alpha-F4PbSn / HSE06 with spin-orbit coupling / computed band gap: 4.1 eV [expt.: F4PbSn (fluorite, Fm-3m): band gap 3.5 eV (quenched to room temperature)]
LiGaGe6 in P61 / HSE06 hybrid DFT / computed band gap: 1.2 eV
GeSe in R3m / r²SCAN+rVV10 / computed band gap: 0.0 eV [expt.: GeSe (orthorhombic): band gap 1.2 eV (approximate value)]
orthorhombic O3W in No. 62 / HSE06 hybrid DFT / computed band gap: 2.6 eV [expt.: O3W (phase not stated): band gap 2.8 eV (orthorhombic)]
monoclinic La2O10Se3 in No. 15 / HSE06 hybrid DFT / computed band gap: 5.2 eV
orthorhombic PbTe in No. 63 / HSE06 with spin-orbit coupling / computed band gap: 0.2 eV [expt.: PbTe (rock salt, Fm-3m): band gap 0.19 eV (4 K, earlier experiment)]
monoclinic GaLiO2 in No. 8 / HSE06 hybrid DFT / computed band gap: 3.4 eV [expt.: GaLiO2 (Pna21): optical gap 5.6 eV (at an unstated temperature, on a sample made by ion exchange)]
monoclinic ordered IrGe0.5Si0.5P in No. 6 / HSE06 hybrid DFT / computed band gap: 0.4 eV
orthorhombic Sb2SeSr4 in No. 55 / G0W0 with spin-orbit coupling / computed band gap: 1.2 eV
hexagonal Be4O7Se in No. 186 / HSE06 hybrid DFT / computed band gap: 3.5 eV
trigonal O6SrTa2 in No. 162 / HSEsol / computed band gap: 6.1 eV [expt.: O6SrTa2 (phase not stated): band gap 4.4 eV (powder)]
BaSe2 in C2/c / HSE06 hybrid DFT / computed band gap: 1.6 eV
tetragonal Be4MgSe5 in No. 82 / HSE06 hybrid DFT / computed band gap: 3.6 eV
tetragonal ordered LuI0.5Br2.5 in No. 95 / HSE06 hybrid DFT / computed band gap: 4.4 eV
orthorhombic ordered AsTe0.5S0.5 in No. 44 / HSE06 hybrid DFT / computed band gap: 0.0 eV
Al3SbTe3 in Pmm2 / HSE06 hybrid DFT / computed band gap: 1.4 eV